LiInO2 (I41/amd), +3.6% biaxial strain in the (100) plane, other dimensions held
functional: HSE06@PBE
theoretical band gap Eg: 3.00 eV
experiment: LiInO2 (I41/amd): optical gap = 4.0 eV (from a Tauc plot, at an unstated temperature, by diffuse reflectance, on a powder)

C2N3Ti5 (C2/m, monoclinic)
functional: revPBE
theoretical band gap Eg: 0.00 eV

PtSe2, isolated sheet
functional: hybrid DFT (HSE06)
theoretical band gap Eg: 1.94 eV

CoAuAgPb (R-3m), at 5 GPa
functional: DFT (PBEsol)
theoretical band gap Eg: 0.00 eV

Ag2Nb2O3Se3 (R3, rhombohedral)
functional: LAK
theoretical band gap Eg: 0.00 eV

rhombohedral Sb (R-3m, rhombohedral), +2% biaxial strain in the (0001) plane, other dimensions held
functional: DFT (PBE)
theoretical band gap Eg: 0.00 eV
experiment: unstrained Sb (amorphous): band gap = 0.1 eV

Co2RuSi6 (P-3m1, trigonal), +2% biaxial strain in the (11-20) plane
functional: DFT (PBE)
theoretical band gap Eg: 0.00 eV

Fe2O6SrTi (R3, rhombohedral)
functional: hybrid DFT (HSE06)
theoretical band gap Eg: 3.21 eV

MgO2Zn (R3m, rhombohedral)
functional: HSE06@PBE
theoretical band gap Eg: 3.46 eV
experiment: MgO2Zn (alloy, P63mc): band gap = 4.5 eV (film)

GeLaO7SiY (P1, triclinic), +3.6% biaxial strain in the (010) plane
functional: hybrid DFT (HSE06)
theoretical band gap Eg: 6.01 eV

Zn2SnGeO6 (R3), +1.5% uniaxial strain along [0001]
functional: HSE06@PBE
theoretical band gap Eg: 3.14 eV

HgZn3S4 (P3m1), -0.75% biaxial strain in the (0001) plane
functional: HSE06@PBE
theoretical band gap Eg: 1.74 eV

In3P2Sb (I-4m2, tetragonal)
functional: MS2
theoretical band gap Eg: 0.27 eV

MgO8W2Zn (P2, monoclinic)
functional: HSE06@PBE
theoretical band gap Eg: 4.96 eV

A15 GaV3 (Pm-3n, cubic)
functional: SCAN
theoretical band gap Eg: 0.00 eV
experiment: band gap = 0 eV (β, Cr3Si type, a metal, no gap)

WSSe (P-3m1), +2% uniaxial strain along [11-20], other dimensions held
functional: PBE+D3(BJ)
theoretical band gap Eg: 0.73 eV
experiment: WSSe (P3m1): optical gap = 1.9 eV (film, 1 layer, 0 K, photoluminescence)